formula & symmetry & case & functional & remark & result & experiment \\
\hline
BiSc$_2$LiO$_6$ & R3 & - & PET-OMAD-S (machine-learned potential) & - & cell volume per atom 11.9 Å³ per atom & - \\
AlAuNb$_2$ & I4/mmm & - & GW (G0W0 from PBEsol) & - & density of states within about 0.2 eV of the Fermi energy 0.623 states/eV per atom; average electron speed at the Fermi level 4.313 10⁵ m/s & - \\
PuB12 & Fm-3m & +3% uniaxial strain along [001] & LDA & - & magnetic moment 0.32 Bohr magnetons per atom & - \\
Sn$_2$Y & Cmcm & - & LAK & - & density of states within about 0.2 eV of the Fermi energy 0.398 states/eV per atom & - \\
Bi$_2$Cr$_2$Ra & I4/mmm & +2% biaxial strain in the (110) plane, other dimensions held & HSE06 & - & density of states within about 0.2 eV of the Fermi energy 0.340 states/eV per atom; highest spin moment of any atom 3.965 Bohr magnetons & - \\
D022 Pd$_3$Ta & - & at 20 GPa & PET-OMAD-S (machine-learned potential) & - & cell volume per atom 13.9 Å³ per atom & Pd3Ta (I4/mmm) at ambient pressure: volume 15.01 Å³/atom (diffraction) \\
BaScGeF & P4/nmm & on the lattice of BaScSiF & SevenNet-0 (machine-learned potential) & - & elastic stiffness coefficient c$_{44}$ 29.66 GPa; Poisson's ratio (Hill) 0.345; polycrystalline P-wave velocity 4.314 km s⁻¹; polycrystalline shear wave velocity 2.098 km s⁻¹; θ$_D$ from the mean sound velocity 241.1 K & - \\
Zr2V2C3 & C2/m & - & RPA@r2SCAN & - & formation energy from the elements -0.78 eV per atom & - \\
InZnCa & C2/m & - & PBEsol & - & density of states within about 0.2 eV of the Fermi energy 0.403 states/eV per atom & - \\
Bi$_5$As$_4$Te & Immm & at 2 GPa & r²SCAN & - & cell volume per atom 27.5 Å³ per atom & - \\
GaAl$_2$Pt$_3$Zr$_3$ & Amm2 & - & PBEsol & - & formation energy from the elements -1.05 eV per atom & - \\
KAlTe2 & P42/m & +1.5% biaxial strain in the (001) plane & HSE06 & - & cell volume per atom 51.1 Å³ per atom & - \\
Ru$_6$Ti$_2$C & Fm-3m & - & r²SCAN & - & density of states within about 0.2 eV of the Fermi energy 0.856 states/eV per atom & - \\
Ag$_5$Si & P-62m & - & HSE06 & doubtful: it includes the strain energy of another functional's geometry & formation energy from the elements 0.14 eV per atom & - \\
Co$_2$IrNb & Amm2 & +2% uniaxial strain along [010] & r²SCAN & - & cell volume per atom 13.1 Å³ per atom & - \\
RbAlF4 & P4/mbm & - & HSE06@PBE & - & calculated band-gap energy 9.47 eV & - \\
Cu$_6$Ir & R-3m & +0.5% uniaxial strain along [0001] & r²SCAN & - & cell volume per atom 12.1 Å³ per atom & - \\
Cu$_2$Co & P-3m1 & +3% biaxial strain in the (0001) plane, other dimensions held & PBEsol & - & average nearest-neighbour interatomic distance 2.530 Å; minimum first-shell coordination distance d$_{min}$ of Cu 2.530 Å; longest Cu bond length in the first coordination shell 2.560 Å & - \\
Cu2ZnGa2S5 & Cm & +1.2% biaxial strain in the (010) plane & r²SCAN & - & directionally averaged hole effective mass (harmonic mean) 0.794 m_e; strain energy per atom 2.575 meV atom⁻¹; average in-plane stress (σ$_{xx}$ + σ$_{yy}$)/2 (tensile > 0) 1.866 GPa & - \\
LaClAt$_2$ & R3m & - & rev-vdW-DF2 & - & formation energy from the elements -1.82 eV per atom & - \\
Au$_2$Ca & P6/mmm & - & LAK & - & density of states within about 0.2 eV of the Fermi energy 0.283 states/eV per atom & - \\
Ni$_3$CoSiGe & P-6m2 & - & LDA & - & density of states within about 0.2 eV of the Fermi energy 0.620 states/eV per atom & - \\
RbCdCl3 & Pm-3m & on the lattice of RbMnCl3 & PBEsol & - & B$_0$ 65 GPa & - \\
Ni$_3$PtRu$_2$Mn$_2$ & C2/m & on the lattice of Mn2Fe2PtNi3 & PBEsol+DMFT & - & largest long-lived d-shell local moment in the paramagnetic state 3.183 Bohr magnetons; max. d-shell μ$_{inst}$ 3.430 Bohr magnetons & - \\
Mn2CoAuSb2 & P-4m2 & - & PBEsol+SOC & - & magnetic moment 1.34 Bohr magnetons per atom & - \\
Cd$_5$TaSc$_4$ & P4/mmm & - & PBEsol & - & B$_0$ 85 GPa & - \\
AlNdSi$_2$ & P-3m1 & +2.4% biaxial strain in the (0001) plane, other dimensions held & HSE06 & - & density of states within about 0.2 eV of the Fermi energy 0.281 states/eV per atom; electron spin polarization in an energy window around E$_F$ 9.64 %; highest spin moment of any atom 3.061 Bohr magnetons; strain energy per atom 13.79 meV atom⁻¹; average in-plane stress (σ$_{xx}$ + σ$_{yy}$)/2 (tensile > 0) 4.318 GPa & - \\
AsCl$_5$ (arsenic pentachloride) & P2$_1$/c & on the lattice of SbCl5 & HSE06+D3 & - & calculated band-gap energy 2.76 eV & - \\
MnNiGa2 & P4/mmm & - & MS2 & - & cell volume per atom 12.5 Å³ per atom & - \\
Hg$_3$Sn$_3$Se$_5$Te & P4mm & - & PBEsol & - & cell volume per atom 25.4 Å³ per atom & - \\
Zn$_2$Cd$_3$Se$_4$Te & R3m & - & PBEsol & - & B$_0$ 52 GPa & - \\
Mn & Im-3m & at 10 GPa & CHGNet 0.3.0 (machine-learned potential) & - & cell volume per atom 10.2 Å³ per atom & Mn (I-43m) at ambient pressure: volume 12.21 Å³/atom (298 K, diffraction) \\